DFT results

crystal  space group  system  functional  remark  result  observed
rhombohedral Sb$_{2}$Se$_{2}$Te  No. 160  two-dimensional crystal, 3 layers  optB88-vdW  doubtful: it includes the strain energy of another functional's geometry  cleaving energy 0.41 J m⁻²  -
WZrS2Te2  P-6m2  As substituting for Te, 1 in 8  rVV10  -  lattice parameter a 3.587 Å; lattice parameter c 12.99 Å; mean dopant–neighbour distance over the 3 closest atoms 2.561 Å; ΔV$_{atom}$/V$_{atom}$ -1.558 %  -
trigonal NZr  No. 164  S on the N site, 1 in 18  LDA  doubtful: it includes the strain energy of another functional's geometry  substitutional energy 1.77 eV  -
monoclinic As$_{2}$In$_{5}$Sb$_{3}$  No. 8  neutral In vacancy defect (site 5 of 5), 30-atom cell, from the pure elements  PET-OMat-S+D3(BJ) (machine-learned potential)  -  formation energy 2.11 eV  -
In2GaAlAs4  Pmm2  neutral Al-on-As antisite (next to 2 Al and 2 Ga), 32-atom cell  PBEsol  doubtful  total magnetization of the cell 0.445 μB; maximum local spin moment 0.031 μB  -
CsCl-type MgPd  No. 221  neutral antisite Pd on the Mg sublattice, 32-atom cell, Mg-rich  PBEsol  -  formation energy 2.21 eV  -
monoclinic As$_{2}$GaIn$_{2}$P(010) surface  No. 8  8.3 Å film  RPBE  -  theoretical E$_{gap}$ 1.25 eV  -
GaAlN2  P3m1  (11-20) surface, 6.3 Å film  r2SCAN+D3(BJ)  doubtful: it includes the strain energy of another functional's geometry  γ$_{surf}$ 2.42 J m⁻²  -
monoclinic MoS$_{2}$Se$_{2}$W  No. 6  -  PET-OMAD-S+D3(BJ) (machine-learned potential)  -  enthalpy of formation -0.84 eV per atom  -
rhombohedral As$_{2}$CaHf  No. 166  neutral Ca vacancy defect, under -0.5% of biaxial strain in the (0001) plane ({111} on the underlying cubic axes), 28-atom cell, from the pure elements  MACE-MPA-0 (machine-learned potential)  -  formation energy 3.48 eV  -
WHf2ReSe8  Pmm2  -  PBE+D3(BJ)  -  volume 21.4 Å³ per atom  -
tetragonal CGe$_{3}$  No. 115  -  PBE  -  volume 17.6 Å³ per atom  -
SnSi2Ge3  Imm2  (010) surface, 6.1 Å film, hydrogen-capped  LAK  doubtful: it includes the strain energy of another functional's geometry  surface formation energy with respect to the bulk and H$_{2}$ molecules 0.146 J m⁻²  -
orthorhombic CdMgSe$_{2}$Te$_{2}$Zn$_{2}$  No. 35  -  PET-OMAD-S+D3(BJ) (machine-learned potential)  -  arithmetic mean of the Voigt and Reuss shear moduli 17.49 GPa; Young's modulus E in the Hill approximation 47.21 GPa; highest phonon frequency at q = 0 for the cell used in the calculation 296.8 cm^-1; mixing enthalpy with respect to Cmm2 CdZn$_{3}$Se$_{2}$Te$_{2}$ and Cmm2 CdMg$_{3}$Se$_{2}$Te$_{2}$ 5.447 meV atom⁻¹; Poisson's ratio from the Hill-averaged bulk and shear moduli 0.350; longitudinal acoustic velocity (polycrystalline average) 3.779 km/s  -
Fe3Co2Ni  P-3m1  -  PBEsol  -  magnetic moment 2.11 μB/atom  -
MgHg2S2Se  P3m1  (11-20) surface, 4.2 Å film  PBEsol  -  γ$_{surf}$ 0.22 J m⁻²  -
2H-SSeW  -  -  PBE+D3(BJ)  -  lattice parameter a 3.214 Å; lattice parameter c 12.42 Å; mass per unit volume 8.814 g/cc; avg. NN distance r$_{NN}$ 2.451 Å; mean layer spacing 6.211 Å  -
monoclinic CuGaI$_{4}$  No. 12  -  LDA  -  volume 29.8 Å³ per atom  CuGaI4 (I-4): volume 35.91 Å³/atom (diffraction)
beta-Ge$_{3}$N$_{4}$(0001) surface  No. 176  6.2 Å film  LDA  -  electron affinity 5.33 eV  -
TaMoN2  P-3m1  -  LDA  -  average DOS within approximately ±0.4 eV of the Fermi level 0.388 states/eV per atom  -
orthorhombic Pb$_{4}$S$_{4}$SeSn  No. 44  -  MS2  doubtful: it includes the strain energy of another functional's geometry  enthalpy of formation -0.49 eV per atom  -
Bi$_{3}$GeSbSe$_{8}$Sn  -  two-dimensional crystal  LDA  doubtful  ionization potential (IP) 5.64 eV  -
rhombohedral MgS$_{3}$Zn$_{2}$(11$\bar{2}$0) surface  No. 160  3.8 Å film  HSEsol  -  theoretical E$_{gap}$ 4.36 eV  -
monoclinic CoGe$_{2}$Ir  No. 4  -  PBEsol  doubtful  arithmetic mean of the Voigt and Reuss shear moduli 58.31 GPa; Young's modulus E in the Hill approximation 153.4 GPa; Poisson's ratio from the Hill-averaged bulk and shear moduli 0.316; longitudinal acoustic velocity (polycrystalline average) 4.199 km/s; transverse sound velocity v$_{t}$ of the polycrystalline aggregate 2.180 km/s; Debye temperature (elastic) 305.7 K  -
trigonal PbSSeSn(11$\bar{2}$0) surface  No. 156  6.2 Å film  PBEsol  -  theoretical E$_{gap}$ 0.71 eV  -
trigonal AlBiV  No. 151  -  PET-OMat-S (machine-learned potential)  -  volume 18.7 Å³ per atom  -
orthorhombic O$_{6}$Pb$_{2}$TiZr(010) surface  No. 38  16.1 Å film  LDA  doubtful: it includes the strain energy of another functional's geometry  γ$_{surf}$ 1.04 J m⁻²  -
SrCd  Pm-3m  -  LDA  -  theoretical E$_{gap}$ 0.00 eV  -
hexagonal HfReSi  No. 189  Ga on the Si site (9-fold site), 16.7% Ga  BLYP  -  average DOS within approximately ±0.4 eV of the Fermi level 0.397 states/eV per atom  -
cubic N$_{4}$ScTi$_{3}$  No. 221  -  PBE  -  average DOS within approximately ±0.4 eV of the Fermi level 0.400 states/eV per atom  -
tetragonal GeMoSi(110) surface  No. 107  11.6 Å film  PBEsol  -  average DOS within approximately ±0.2 eV of the Fermi level 0.584 states/eV per atom  -
trigonal C$_{2}$Hf$_{5}$N$_{4}$Nb  No. 164  Zr on the Hf site (site 1 of 3), 6.67% Zr  PBEsol  -  lattice parameter a 3.190 Å; lattice parameter c 15.58 Å; mean dopant–neighbour distance over the 6 closest atoms 2.289 Å; ΔV$_{atom}$/V$_{atom}$ 0.203 %  -